DFT (PBEsol) gives SrZnSi2N4 [I-4] an elastic constant C13 of 125.6 GPa, an elastic constant C33 of 144.6 GPa, an elastic constant C44 of 90.26 GPa, a VRH Poisson's ratio of 0.307, a longitudinal sound velocity v_l (polycrystalline) of 7.100 km/s and a polycrystalline shear wave velocity of 3.744 km/s.
DFT (PBEsol) gives CsHI2 [I4/mcm] (remark: without LO-TO splitting) a highest optical phonon frequency at Γ of 903 cm⁻¹.
hybrid DFT (HSE06) predicts that Pt8NiPd [P4/m] (-1.6% equibiaxial strain in (001)) has an electronic DOS in a window of about ±0.2 eV centered on the Fermi energy of 0.521 states/eV per atom, a degree of spin polarisation around E_F of -34.84 % and a largest atomic spin magnetic moment of 1.448 μB.
DFT-LDA predicts that K3Ag3P2 [R-3m] has an average volume per atom of 24.3 A^3/atom.
rVV10 gives black P [Cmce] (+3% shear deformation between [100] and [001]) an electronic DOS in a window of about ±0.2 eV centered on the Fermi energy of 0.026 states/eV per atom, an elastic strain energy of 3.037 meV per atom and a shearing stress of 1.587 GPa.
optB88-vdW gives ZnAl4As4Se [R3m] (remark: doubtful: it includes the strain energy of another functional's geometry) a formation energy per atom of -0.60 eV/atom.
DFT-LDA predicts that PbTiF6 [Fm-3m] (+3% uniaxial strain along [001]) (remark: doubtful) has a refractive index difference n_e − n_o of -0.004.
DFT (r2SCAN) predicts that chalcopyrite AgAlSe2 [I-42d] (-2% [100] uniaxial strain) has a c lattice constant of 11.04 Å, a crystallographic density D_x of 4.956 g/cm^3, a mean distance to the closest neighbouring atom of 2.460 Å, a shortest bond length from Ag to its first coordination sphere of 2.654 Å, a d_max from Ag to its first coordination shell of 2.659 Å and a strain averaged over the two transverse directions of 0.831 %. In the lab, unstrained AgAlSe2 (chalcopyrite, I-42d) shows a = 5.968, c = 10.77 Å (298 K) and a density of 5.07 g/cm³ (X-ray).
DFT (PBEsol) gives V4W [R-3m] a lowest optical phonon frequency at Γ (imaginary shown as negative) of 185.5 cm⁻¹.
rSCAN predicts that SrAl2C2 [P-3m1] has an average volume per atom of 14.1 A^3/atom.
r²SCAN+rVV10 gives NbSn3S7Se [P3m1] a theoretical bandgap of 0.00 eV.
PET-MAD-S 1.6 (machine-learned potential) gives InAl2BP4 [Amm2] a formation energy per atom of -0.32 eV/atom.
PET-MAD-S 1.6 (machine-learned potential) predicts that Mg2Cd3ZnS6 [P-4m2] has a formation energy per atom of -1.14 eV/atom.
EAM (force field) predicts that TaPtAl [F-43m] has an average volume per atom of 19.0 A^3/atom.
DFT-LDA gives Pd3In [Pm-3m] (+0.75% equibiaxial strain in (111)) (remark: without LO-TO splitting) a highest optical phonon frequency at Γ of 210 cm⁻¹.
DFT (r2SCAN) predicts that LaNiO3 [Imma] (+1.5% shear deformation between [010] and [001]) has a theoretical bandgap of 0.00 eV. When unstrained LaNiO3 (R-3c) is measured, the band gap is 0 eV (a metal, no gap).
mBEEF gives HfScB4 [P6/mmm] an electronic DOS in a window of about ±0.2 eV centered on the Fermi energy of 0.215 states/eV per atom.
DFT (r2SCAN) gives NiPtAl2 [P4/mmm] (-0.8% [001] uniaxial strain) a lowest optical phonon frequency at Γ (imaginary shown as negative) of 111.5 cm⁻¹.
DFT (PBEsol) gives ZrTaAl [Imma] (remark: without LO-TO splitting) a highest optical phonon frequency at Γ of 424 cm⁻¹.
PET-OMat-S (machine-learned potential) gives BaAgAl6 [P4/mmm] a G_Hill of 25.78 GPa, a Hill Young's modulus E_H of 67.02 GPa, an elastic constant C11 of 92.43 GPa, an elastic constant C12 of 17.63 GPa, an elastic constant C13 of 49.08 GPa and an elastic constant C33 of 97.98 GPa.
B3LYP predicts that Sc3AlN4 [Pm-3m] has a theoretical bandgap of 1.91 eV.
HISS gives Ba2ZnF6 [P-3m1] (+1.5% uniaxial strain along [0001], other dimensions held) a theoretical bandgap of 9.34 eV.
hybrid DFT (HSE06) gives NaAu3ZrTe4 [P-43m] (remark: doubtful: it includes the strain energy of another functional's geometry) a formation energy per atom of -0.60 eV/atom.
rSCAN predicts that ZrPtAg2 [Cmcm] (on the lattice of ZrPtPd2) has an electronic DOS in a window of about ±0.2 eV centered on the Fermi energy of 0.752 states/eV per atom.
OFR2 predicts that Au3AgBi2 [I4/mmm] has a formation energy per atom of 0.09 eV/atom.
PET-OMAD-S (machine-learned potential) predicts that Zn4Hf4Bi3Sb [I4mm] has a formation energy per atom of -0.22 eV/atom.
GW (G0W0@r²SCAN) gives Ag2HgO4 [I4_1/a] a theoretical min. direct gap of 1.579 eV.
vdW-DF-cx gives SrCuO2 [Cmcm] (+2.4% shear strain between [010] and [001]) a theoretical bandgap of 0.00 eV. In experiments on unstrained SrCuO2 (Cmcm), the band gap is 1.42 eV (single crystal, 300 K, polarized absorption).
DFT (PBEsol) predicts that beta-Y2Si2O7 [C2/m] has a theoretical min. direct gap of 4.836 eV.
DFT (r2SCAN) gives CaAlNO [Pmc2_1] (remark: without LO-TO splitting) a highest optical phonon frequency at Γ of 738 cm⁻¹.
DFT (r2SCAN) gives CaScNi2Ga2 [P-3m1] an average volume per atom of 17.8 A^3/atom.
OFR2 predicts that Ag2PbO2 [C2/c] has a theoretical bandgap of 1.17 eV.